- orthorhombic NbAlO4 (space group Cmmm), +1% axial strain in the [001] direction: SevenNet-l3i5 (machine-learned potential) energy relative to the unstrained structure 1.027 meV atom⁻¹, uniaxial stress (tension positive) 3.086 GPa
- rhombohedral NbLiS3 (space group R-3c), at 16 gigapascals: PBE (remark: doubtful) electronic density of states near the Fermi level (within about 0.2 eV) 0.111 states/eV per atom
- tetragonal Ga5In5NiLa2 (space group I-4m2), +1.6% biaxial (001) strain at constant perpendicular cell length: WC electronic density of states near the Fermi level (within about 0.4 eV) 0.391 states/eV per atom
- double perovskite CaBa2TeO6, at 12 gigapascals: PBEsol mean atomic volume 13.6 Å^3/atom
- Si: GW (G0W0 from PBE) calculated smallest valence-to-conduction band gap at the same k-point 3.212 eV; vs measured: smallest direct gap 3.4 eV (298 K, at Γ)
- tetragonal AlBiO3 (space group I4/mcm), at the lattice parameters of InAlO3: r2SCAN electron effective mass m* 0.24 m₀
- TaNi2 (space group I4/mmm), +2.25% biaxial strain in the (100) plane: MACE-MPA-0 (machine-learned potential) (remark: without LO-TO splitting) highest-frequency Γ mode without LO–TO splitting 199 cm-1
- tetragonal ReNa4N2S (space group P4/mmm): LDA calculated VBM–CBM gap 0.00 eV
- monoclinic Ni2PtFe3 (space group C2/m), +2% isotropic strain within the (001) plane: revPBE net magnetization 1.67 Bohr magnetons per atom
- hexagonal MoZrS4 (space group P-6m2), -0.8% isotropic strain within the (0001) plane: LDA (remark: doubtful) electronic density of states near the Fermi level (within about 0.2 eV) 0.180 states/eV per atom
- orthorhombic ZnSiO3 (space group Ibam), input symmetry Ibam, SG 72: SevenNet-0 (machine-learned potential) mean atomic volume 14.4 Å^3/atom; vs measured: ZnSiO3 (C2/c): volume 11.05 Å³/atom (diffraction)
- rhombohedral HfSrCO (space group R3m), -0.8% isotropic strain within the (0001) plane: HSE06@PBE calculated smallest valence-to-conduction band gap at the same k-point 1.760 eV
- cubic HfC (space group Fm-3m), at the lattice parameters of TiC: PBE electronic density of states near the Fermi level (within about 0.2 eV) 0.126 states/eV per atom
- monoclinic CoLaP3 (space group C2/m): PBE calculated VBM–CBM gap 0.00 eV
- orthorhombic Co5MgF12 (space group Cmmm): PBE+U mean atomic volume 11.9 Å^3/atom
- YAl3InN5 (space group Imm2), on the lattice of YSc3InN5: SCAN (remark: doubtful) harmonic average of the effective mass of holes over crystal directions 0.408 m₀
- hexagonal CdSiN2 (space group P-6m2): PBEsol heat of formation 0.57 eV per atom
- tetragonal ordered Cd0.5Hg0.5Se (space group P-4m2), at 2 gigapascals: SevenNet-0 (machine-learned potential) mean atomic volume 29.2 Å^3/atom
- hexagonal VBiTe4 (space group P-6m2): PBE electronic density of states near the Fermi level (within about 0.2 eV) 0.581 states/eV per atom, spin polarization P close to the Fermi level -26.53 %, max. atomic spin moment ms 0.853 Bohr magnetons
- Ga2Al2PAs3 (space group P-4m2), +1% biaxial strain in the (001) plane: PBEsol harmonic average of the effective mass of holes over crystal directions 0.205 m₀, energy relative to the unstrained structure 1.569 meV atom⁻¹, mean in-plane stress (negative in compression) 1.123 GPa
- monoclinic CoZrGe2Si2 (space group C2): PBEsol heat of formation -0.19 eV per atom
- monoclinic AlIn5P6 (space group Pm): SevenNet-0 (machine-learned potential) (remark: without LO-TO splitting) highest-frequency Γ mode without LO–TO splitting 367 cm-1
- Sr2GaVO6 (space group Fm-3m): PBEsol ε(0) 58.6
- rutile NbO2 (space group P42/mnm): LDA mean atomic volume 11.4 Å^3/atom; vs measured: NbO2 (I41/a): volume 11.71 Å³/atom (diffraction)
- ordered Sn0.5Ge0.5Se, isolated sheet, uniaxial strain of +1% parallel to the shortest primitive vector: LDA (remark: doubtful) CBM depth below vacuum 3.79 eV
- rock salt RbCl (space group Fm-3m): r2SCAN (remark: without LO-TO splitting) highest-frequency Γ mode without LO–TO splitting 120 cm-1; vs measured: RbCl (Fm-3m): highest zone-centre phonon 118 cm⁻¹ (film, far-infrared transmission)
- rhombohedral Al5GaN6 (space group R3): SevenNet-l3i5+D3(BJ) (machine-learned potential) mean atomic volume 10.6 Å^3/atom
- MgGeAs2 (space group R-3m): PBEsol mean atomic volume 19.7 Å^3/atom
- Zn2MnP2O9 (space group I4cm): PBE+U mean atomic volume 13.5 Å^3/atom
- orthorhombic CrAs, -2.4% biaxial (100) strain at constant perpendicular cell length: PBE average nearest-neighbor distance 2.438 Å, d_min(As–first shell) 2.438 Å, longest As bond length in the first coordination shell 2.539 Å
- tetragonal Ti2NaCAs (space group P4mm): r2SCAN (remark: doubtful) electronic density of states near the Fermi level (within about 0.2 eV) 0.280 states/eV per atom
- tetragonal HfTiSr2O6 (space group P4/mmm): optB88-vdW mean atomic volume 13.2 Å^3/atom